DFT results

## chalcopyrite-type zinc tin antimonide, at 300 K
r2SCAN+rVV10 results
lattice thermal conductivity (a): 12 W/(m K)
lattice thermal conductivity (b): 12 W/(m K)
lattice thermal conductivity (c): 11 W/(m K)
measured: thermal conductivity 4.1 W/(m K) (polycrystal, 85% dense, 295 K, less the electrons' part, laser flash)

## Bi2Mg4O9 (P-3c1), electrons
HSE06+SOC results
Seebeck coefficient at 900 K (doping 1e+18 per cm³): -509 μV/K
Seebeck coefficient at 900 K (doping 1e+19 per cm³): -313 μV/K
Seebeck coefficient at 900 K (doping 1e+20 per cm³): -138 μV/K

## Cs3OBr (P63/mmc)
r2SCAN+rVV10 results
highest phonon frequency: 339 cm-1
mean phonon frequency: 96 cm-1
Debye temperature of the mean phonon frequency: 184 K
widest phonon gap: 46 cm-1
zero point energy: 17.8 meV/atom
isochoric specific heat at 298 K: 0.245 J/(g K)

## P3 Sb1 Sn2 Zn2 (C2, #5), hole-type charge carriers
r2SCAN+SOC results
remark: The undoped crystal's own electrons and holes change the coefficient by 10 μV/K or more up to 10¹⁸ per cm³ at 900 K, and the second set's often at heavier doping and lower temperature too. Those values hang on the gap, and on giving electrons and holes the same relaxation time. r2SCAN usually makes a gap too narrow. HSE06 gives these bands a gap of 1.00 eV
Seebeck coefficient at 600 K (doping 1e+18 per cm³): 524 μV/K
Seebeck coefficient at 600 K (doping 1e+19 per cm³): 334 μV/K
Seebeck coefficient at 600 K (doping 1e+20 per cm³): 179 μV/K
Seebeck coefficient at 600 K (doping 1e+21 per cm³): 79 μV/K